Calculated properties

compound  symmetry  system  method  remark  result  expt.
Np  P4/nmm  +1% biaxial strain in the (001) plane  CHGNet 0.3.0 (machine-learned potential)  doubtful: it relaxed to a cell whose proportions differ from the given one's by over 8%  strain energy 2.090 meV/atom; half-trace of the in-plane stress tensor (compression negative) 1.708 GPa  -
CdHg₂MgS₄  P3m1, trigonal  -  HSE  -  calculated VBM–CBM gap 1.09 eV  -
BeGaIrTi  F-43m, cubic  -  PET-OMAD-S (machine-learned potential)  -  atomic volume 13.2 Å^3/atom  -
CaF₆Mn  Fm-3m, cubic  -  r²SCAN  -  ΔEf -3.28 eV per atom  -
GeSiTa  P3₁12, trigonal  uniaxial strain ∥ [0001]: -0.8%  HSE03  -  calculated VBM–CBM gap 0.00 eV  unstrained GeSiTa (phase not stated): band gap = 0 eV (metallic, no gap)
Ir3RhAl4  P2/m  -  PET-MAD-S 1.6 (machine-learned potential)  without LO-TO splitting  highest-frequency Γ mode without LO–TO splitting 376 cm-1  -
Ir₃Ru₄  Imm2, orthorhombic  -  GGA-PBEsol  -  ΔEf 0.00 eV per atom  -
MoO₁₂Y₆  R-3, rhombohedral  -  HSE  -  ΔEf -3.46 eV per atom  -
CuInPd₄  C2/m, monoclinic  -  r²SCAN  -  near-Fermi-level density of states (DOS, window half-width ≈ 0.2 eV) 0.392 states/eV per atom  -
Hf₃Ni  Cmcm, orthorhombic  -  PET-OMat-S (machine-learned potential)  -  bulk modulus B0 115 GPa  -
C20H8S2  P21/c  -  HSE06+D3  -  unit cell dimension a 9.641 angstrom; b-axis lattice constant 4.440 angstrom; c-axis lattice parameter 17.00 angstrom; crystal density 1.583 g/cm^3; average distance from each atom to its closest neighbor 1.248 angstrom; lattice parameter β (conventional cell) 115.7 degrees  a = 9.659, b = 4.373 Å (single crystal, 173 K, single-crystal X-ray diffraction, on the paper's own axes)
Hf₄TiV  Amm2, orthorhombic  -  PET-OMat-S (machine-learned potential)  -  ΔEf 0.14 eV per atom  -
Au₃Mn  Pm-3m, cubic  -  SevenNet-l3i5 (machine-learned potential)  not the ground state  ΔEf -0.01 eV per atom  -
CoMoRu₆  Cmm2, orthorhombic  -  GGA-PBEsol  -  atomic volume 13.2 Å^3/atom  -
CInTiW  P6₃mc, hexagonal  -  LDA  -  near-Fermi-level density of states (DOS, window half-width ≈ 0.2 eV) 0.390 states/eV per atom  -
Ti3IrPdIn3  P-6  -  HSE03  -  near-Fermi-level density of states (DOS, window half-width ≈ 0.2 eV) 0.476 states/eV per atom  -
Ag₃Cu₂In₂Ni  R3m, rhombohedral  -  SevenNet-l3i5 (machine-learned potential)  -  atomic volume 16.6 Å^3/atom  -
C₃Nb₂Ti₂  C2/m, monoclinic  -  r²SCAN  -  atomic volume 12.1 Å^3/atom  -
Al₄Ga₂P₃Sb₃  P-4m2, tetragonal  ordered P-4m2 structure with 44% unlike-atom pairs  TASK  -  calculated minimum direct band gap 1.326 eV  -
AgNb₅  Cmmm, orthorhombic  +1.6% strain along the [001] axis, no transverse cell relaxation  r²SCAN  -  average distance from each atom to its closest neighbor 2.812 angstrom; shortest Ag nearest-neighbour distance 2.902 angstrom; largest Ag–ligand distance in the first coordination shell 3.425 angstrom  -
Ni₇Sn  P-6m2, hexagonal  biaxial ε∥ = -1.2%, (0001) plane  PBEsol+DMFT  -  largest long-lived d-shell local moment in the paramagnetic state 0.319 μB; largest equal-time local magnetic moment of any d shell 1.042 μB; quasi-particle mass in units of the bare band mass 2.052  -
SrMgAuSi2  I-4m2  -  HSE  -  calculated VBM–CBM gap 0.00 eV  -
Sr2CoNbO6  Fm-3m  -  LDA  without LO-TO splitting  highest-frequency Γ mode without LO–TO splitting 856 cm-1  -
C₅H₅ClIN  P2₁/m, monoclinic  uniaxial strain ∥ [001]: -2.25%  GW (G₀W₀@r²SCAN)  -  calculated minimum direct band gap 4.696 eV  -
HfN₂V₂  Immm, orthorhombic  at the lattice parameters of HfTi₂N₂  GGA-PBEsol  -  calculated VBM–CBM gap 0.00 eV  -
Pb5HgSeTe5  P3m1  -  r²SCAN  -  atomic volume 33.3 Å^3/atom  -
Al₃CoCu₈Ti₄  P4/mmm, tetragonal  external pressure of 12 GPa  r²SCAN  -  magnetization M 0.31 Bohr magnetons per atom  -
Al₅GaP₆  P31m, trigonal  uniaxial strain ∥ [11-20]: -0.5%  HSE06@PBE  -  calculated minimum direct band gap 2.889 eV  -
TiMoMgC  P63mc  on the lattice of TiMoInC  HISS  -  calculated VBM–CBM gap 0.00 eV  -
Al₃Pt₂  P-3m1, trigonal  [0001], [1-100] shear strain component = +2.25%  CHGNet 0.3.0 (machine-learned potential)  -  strain energy 0.517 meV/atom; τ 0.384 GPa  -
GaInSSe  Pmn2₁, orthorhombic  biaxial ε∥ = -2%, (001) plane  LDA  doubtful: it relaxed to a cell whose proportions differ from the given one's by over 8%  direction-averaged hole mass mh (harmonic mean) 0.297 m0; strain energy 4.296 meV/atom; half-trace of the in-plane stress tensor (compression negative) -1.627 GPa  -
Mg3HgSSe3  Pm  -  HSE  -  mean distance between the magnesium site and the 4 closest atoms 2.550 angstrom  -